Hf3Hg4B4 [P-3m1] by DFT (r2SCAN) => volume per atom 15 Å³/atom
Y3Pd20Ge6 [Fm-3m] by DFT (r2SCAN) => volume per atom 16 Å³/atom
beta-KrF2 [P42/mnm] by r2SCAN+rVV10 => volume per atom 19 Å³/atom
TiO2 [I4/mmm] by r2SCAN+U => volume per atom 18 Å³/atom [experimental value: TiO2 (P42/mnm): volume 10.39 Å³/atom (300 K, diffraction)]
Sr16AuHf7O32 [P2/m] by PBE0 => volume per atom 15 Å³/atom
GeSe2 [P42/nmc] by DFT (r2SCAN) => volume per atom 32 Å³/atom
Rb7Pb4O12 [P-1] by DFT (r2SCAN) => volume per atom 22 Å³/atom
PrLuO2I2 [P4mm] by DFT (r2SCAN) => volume per atom 25 Å³/atom
AgCuCdSnSe4 [I-4] by r2SCAN+rVV10 => volume per atom 26 Å³/atom
CaSi2Se5 [Pbam] by DFT (r2SCAN) => volume per atom 29 Å³/atom
Li7Hf14N18 [P-3] by DFT (r2SCAN) => volume per atom 12 Å³/atom
NiPd2Te2 [Ibam] by DFT (r2SCAN) => volume per atom 19 Å³/atom
Cd2ZnBeTe4 [Pc] by DFT (PBEsol) => volume per atom 29 Å³/atom
AgMgSiTe3 [C2/m] by r2SCAN+rVV10 => volume per atom 29 Å³/atom
Sr2GeAs2 [Pmc21] by r2SCANh => volume per atom 28 Å³/atom
Cs2AgYBr4Cl2 [I4/mmm] by r2SCAN+rVV10 => volume per atom 33 Å³/atom